Computed values

compound & space group & theory & result & experiment \\
\hline
CdCu2Gd2 & P4/mbm & r²SCAN & E_f -0.3 eV/atom & - \\
K2Sr2W3O12 & C222 & r²SCAN & E_f -2.6 eV/atom & - \\
MgLi2 & P6/mmm & GGA-PBE & E_f 0.0 eV/atom & - \\
Sn3Rh3Sc2 & P6_3/mcm & r²SCAN & mass per unit volume 8.22 g/cm^3; energy above the lowest-energy combination of other phases 161 meV per atom; cohesive energy per atom 4.95 eV/atom; density of states at the Fermi level 0.55 per eV per atom & - \\
Cr3TeBr6F & P3m1 & HSE & calculated electronic band gap 2.1 eV & - \\
InCoLi2O4 & C2/m & r2SCAN+U & volume per atom 9 Å³/atom & - \\
Au2RbSb & P6_222 & HSE & calculated lowest direct bandgap 1.75 eV; mass per unit volume 5.40 g/cm^3 & - \\
WAgNa4O6 & C2/m & r²SCAN & volume per atom 12 Å³/atom & - \\
TiNd2O5 & Pnma & r²SCAN & volume per atom 15 Å³/atom & volume 14.61 Å³/atom (diffraction) \\
Pd2MnF6 & Cmmm & r2SCAN+U & mass per unit volume 5.13 g/cm^3; energy above the lowest-energy combination of other phases 17 meV per atom & - \\
Mn2CuF6 & Pca2_1 & r2SCAN+U & volume per atom 11 Å³/atom & - \\
scheelite-type potassium pertechnetate & - & HSE & calculated lowest direct bandgap 4.77 eV & - \\